Calculations on O6 Pb2 Sn1 Zr1 (Pmm2, no. 25) (+1.5% [100] uniaxial strain) with SevenNet-0 (machine-learned potential) yield an average volume per atom of 14.8 Å³/atom. With LDA+U, we obtain for rhombohedral BiFeO$_3$ (remark: not the ground state) a largest local magnetic moment (spin contribution) of 4.120 μB. In the lab, it shows an ordered moment of 3.9 μB (for Fe, give or take 0.2, including the spin that spreads onto neighbouring oxygen, at 5 K, by inelastic neutron scattering, on a single crystal). Calculations on Co1 Ni2 Si6 (Immm, no. 71) (biaxially strained by -2.4% in the (001) plane) with GFN1-xTB (tight binding) yield an average volume per atom of 14.2 Å³/atom. With PBEsol, we obtain for As4 Mo3 Ta1 (P$\bar{6}$m2, no. 187) (+2% [0001] uniaxial strain) an average volume per atom of 16.2 Å³/atom.